{"formula": "MgCdSe2", "sg": "Cmmm", "xc": "r2SCAN+rVV10", "volumetric mass density [g/cm³]": 4.30, "formation energy ΔEcp relative to the most competing phases [meV/atom]": 56, "cohesive energy [eV per atom]": 3.18}
{"formula": "NbFeBa2O6", "sg": "Fm-3m, no. 225", "xc": "DFT (r2SCAN)", "ΔHf [eV per atom]": -2.85}
{"formula": "Cs2CoO2", "sg": "C2/c", "xc": "DFT (r2SCAN)", "ΔHf [eV per atom]": -1.25}
{"formula": "CuTi2Sc2P4", "sg": "P-6m2, no. 187", "xc": "DFT (r2SCAN)", "volumetric mass density [g/cm³]": 4.23, "formation energy ΔEcp relative to the most competing phases [meV/atom]": 77, "cohesive energy [eV per atom]": 5.13, "Fermi-level density of states [per eV per atom]": 0.36}
{"formula": "PbNaRb3O4", "sg": "P-1, no. 2", "xc": "DFT (r2SCAN)", "volumetric mass density [g/cm³]": 4.84, "formation energy ΔEcp relative to the most competing phases [meV/atom]": 15, "cohesive energy [eV per atom]": 3.32}
{"formula": "ordered WTe1.5Se0.5", "sg": "Pmn21, no. 31", "xc": "r2SCAN+rVV10", "cell volume per atom [A^3/atom]": 25.1}
{"formula": "SnFe2U2", "sg": "P4/mbm, no. 127", "xc": "DFT (r2SCAN)", "cell volume per atom [A^3/atom]": 19.1, "experimental value": "volume 18.34 Å³/atom (diffraction)"}
{"formula": "InBaCsSe3", "sg": "Cmcm, no. 63", "xc": "DFT (PBE)", "ΔHf [eV per atom]": -1.29}
{"formula": "CaLiN", "sg": "F-43m, no. 216", "xc": "DFT (r2SCAN)", "ΔHf [eV per atom]": -0.74, "experimental value": "CaLiN (Pnma): formation enthalpy -217 kJ/mol (powder, high-temperature oxide melt drop solution calorimetry)"}
{"formula": "NiTa2P", "sg": "Amm2, no. 38", "xc": "DFT (r2SCAN)", "ΔHf [eV per atom]": -0.73}
{"formula": "CuCs3O3", "sg": "Cmcm, no. 63", "case": "bands: r2scan, kelvin: 600", "xc": "r2SCAN+DMFT on the frontier bands at 600 K", "single-axis instantaneous local moment (frontier-band DMFT) [μ_B]": 1.98}
{"formula": "Rb3Sb7", "sg": "R3m, no. 160", "xc": "hybrid DFT (HSE06)", "theoretical minimum direct band gap [eV]": 1.11}
{"formula": "PtPoO4", "sg": "P2/c", "xc": "r2SCAN+rVV10", "ΔHf [eV per atom]": -0.83}
{"formula": "Mo2Sc3Cs3S10", "sg": "C2/m, no. 12", "xc": "hybrid DFT (HSE06)", "theoretical energy band gap [eV]": 0.00}
{"formula": "CsB3S5", "sg": "C2, no. 5", "xc": "DFT (PBE)", "cell volume per atom [A^3/atom]": 24.9}
{"formula": "low-temperature Li3AsO4", "xc": "DFT (r2SCAN)", "theoretical minimum direct band gap [eV]": 5.36}
{"formula": "V2OF2", "sg": "C2/c, no. 15", "xc": "r2SCAN+U+rVV10", "cell volume per atom [A^3/atom]": 11.7}
{"formula": "SrPbO3", "sg": "Pnma", "xc": "DFT (PBE)", "volumetric mass density [g/cm³]": 7.42, "formation energy ΔEcp relative to the most competing phases [meV/atom]": -38, "cohesive energy [eV per atom]": 4.49, "experimental value": "density 7.828 g/cm³ (perovskite, from unit-cell volume)"}
{"formula": "SrLaScO4", "sg": "C2/m", "xc": "TASK", "theoretical TASK band gap indirectness (E_dir − Eg) [eV]": 0.00}
{"formula": "D022-Mn3Ge", "sg": "I4/mmm, no. 139", "xc": "DFT (r2SCAN)", "cell volume per atom [A^3/atom]": 13.8}
{"formula": "Al4NiY", "sg": "Cmcm, no. 63", "xc": "DFT (r2SCAN)", "total magnetic moment per atom [μB per atom]": 0.00}
{"formula": "NaBO2", "sg": "R-3m, no. 166", "xc": "DFT (r2SCAN)", "total magnetic moment per atom [μB per atom]": 0.00}
{"formula": "MoTaRbO6", "sg": "Ima2, no. 46", "xc": "DFT (r2SCAN)", "formation energy ΔEcp relative to the most competing phases [meV/atom]": -10}
{"formula": "HgGdNaO3", "sg": "P21/m, no. 11", "xc": "DFT (r2SCAN)", "volumetric mass density [g/cm³]": 7.60, "formation energy ΔEcp relative to the most competing phases [meV/atom]": 13, "cohesive energy [eV per atom]": 4.48}